Simulation summary

compound; space group; system; method; remark; result; observed
Cu₂ZnSiTe₂Se₂; C2, monoclinic; -; HSE06 hybrid DFT; -; "computed lowest direct bandgap 1.36 eV; computed band gap with SOC 1.21 eV"; -
Nd2Zr2O7; Fd-3m; -; HSE06 hybrid DFT; 4f levels left out; "computed lowest direct bandgap 5.14 eV; computed band gap with SOC 5.09 eV"; -
Mg₂CdZn₂Te₅; I4̄m2, tetragonal; -; HSE06 hybrid DFT; -; "computed lowest direct bandgap 2.33 eV; computed band gap with SOC 2.04 eV"; -
BiCdO3; R3; -; HSE06 hybrid DFT; -; computed lowest direct bandgap 2.37 eV; -
LiZnCl3; Cmc21; -; HSE06 hybrid DFT; -; computed lowest direct bandgap 5.88 eV; -
Ag₂MgSiTe₄; I4̄, tetragonal; -; HSE06 hybrid DFT; -; computed lowest direct bandgap 1.78 eV; -
alpha-bismuth orthotantalate; -; -; HSE06+D3; -; "computed lowest direct bandgap 4.59 eV; computed band gap with SOC 4.28 eV; density 9.33 g/cc; energy above the convex hull of competing phases -33 meV per atom"; "BiTaO4 (phase not stated): density = 9.149 g/cm³ (from XRD lattice parameters); BiTaO4 (P-1): band gap = 3.06 eV (powder, UV-vis diffuse reflectance)"
Bi₂W₂O₉; Pbcn, orthorhombic; -; HSE06 hybrid DFT; -; "computed lowest direct bandgap 3.64 eV; computed band gap with SOC 3.51 eV"; Bi2W2O9 (aurivillius-like): band gap = 3.0 eV
copper magnesium tin selenide; I4̄, tetragonal; -; HSE06 hybrid DFT; -; computed lowest direct bandgap 0.97 eV; -
KLiPbF6; P-31c; -; PBE0; -; "computed lowest direct bandgap 6.65 eV; density 4.05 g/cc; energy above the convex hull of competing phases -4 meV per atom"; -
delta′-strontium metasilicate; -; -; HSE06 hybrid DFT; -; "computed lowest direct bandgap 6.53 eV; computed band gap with SOC 6.51 eV"; -
disodium ditungstate; Cmc2₁, orthorhombic; -; r²SCAN+rVV10; -; computed lowest direct bandgap 2.87 eV; -
Sr₄Ta₂O₉; P3̄c1, trigonal; -; HSE06 hybrid DFT; -; computed lowest direct bandgap 5.79 eV; -
BaBi₂O₄; C2/m, monoclinic; -; HSE06 hybrid DFT; -; computed lowest direct bandgap 3.74 eV; -
CsAuSnS₃; C2/m, monoclinic; -; HSE06 hybrid DFT; -; "computed lowest direct bandgap 2.62 eV; computed band gap with SOC 2.45 eV"; -
Zn₂Ge₃O₈; P4₃32, cubic; -; HSE06 hybrid DFT; -; computed lowest direct bandgap 4.63 eV; -
foordite (tin niobate); -; -; HSE06 hybrid DFT; -; "computed lowest direct bandgap 2.57 eV; computed band gap with SOC 2.45 eV"; optical gap = 2.3 eV (powder, diffuse reflectance)
normal spinel Mg2TiO4; Fd-3m; -; r2SCAN meta-GGA; -; computed lowest direct bandgap 5.00 eV; -
Ga₈O₅(BO₄)(BO₃)₃; Cm, monoclinic; -; HSE06 hybrid DFT; -; "computed lowest direct bandgap 4.82 eV; density 4.35 g/cc; energy above the convex hull of competing phases 6 meV per atom"; Ga8O5(BO4)(BO3)3 (C2/m): band gap = 4.46 eV (powder, hydrothermal synthesis)
AgCu₂SbS₄; I4̄2m, tetragonal; -; HSE06 hybrid DFT; -; "computed lowest direct bandgap 0.97 eV; computed band gap with SOC 0.97 eV; density 4.76 g/cc; energy above the convex hull of competing phases 3 meV per atom"; -
Cs₃TaO₄; Pnma, orthorhombic; -; HSE06 hybrid DFT; -; computed lowest direct bandgap 5.16 eV; -
Ba₇Mg(O₂)₈; Cm, monoclinic; spin-paired calculation; PBE0; -; "computed lowest direct bandgap 5.09 eV; density 5.13 g/cc"; -
Mg3SeS2; Cc; -; HSE06 hybrid DFT; -; "computed lowest direct bandgap 4.07 eV; computed band gap with SOC 4.01 eV; density 2.51 g/cc; energy above the convex hull of competing phases 21 meV per atom"; -
germanium disulphide; P2₁/c, monoclinic; -; HSE06 hybrid DFT; -; computed lowest direct bandgap 3.45 eV; -
Bi₂MgSnO₆; P2₁/c, monoclinic; -; HSE06 hybrid DFT; -; "computed lowest direct bandgap 4.18 eV; computed band gap with SOC 3.48 eV"; -
pyroxene-type BiGaO₃; -; -; r²SCAN+rVV10; -; computed lowest direct bandgap 2.41 eV; -
PbSb2O6; P-31m; -; HSE06 hybrid DFT; -; "computed lowest direct bandgap 3.73 eV; computed band gap with SOC 3.19 eV"; optical gap = 3.54 eV (taking the edge as indirect, at an unstated temperature, by diffuse reflectance, on a powder)
pyrochlore Pr₂Hf₂O₇; -; -; HSE06 hybrid DFT; 4f levels left out; computed lowest direct bandgap 5.67 eV; -
sodium tellurate(VI); Pbcn, orthorhombic; -; r2SCAN meta-GGA; -; computed lowest direct bandgap 2.81 eV; -
Nb₃TeBr₃Cl₄; P3m1, trigonal; -; HSE06 hybrid DFT; -; computed lowest direct bandgap 1.59 eV; -
2H-LiTaS₂; -; -; HSE06 hybrid DFT; -; "computed lowest direct bandgap 2.13 eV; computed band gap with SOC 1.12 eV"; -
La₂Ti₂SiO₉; P2₁/c, monoclinic; -; HSE06 hybrid DFT; -; "computed lowest direct bandgap 5.07 eV; computed band gap with SOC 5.06 eV"; -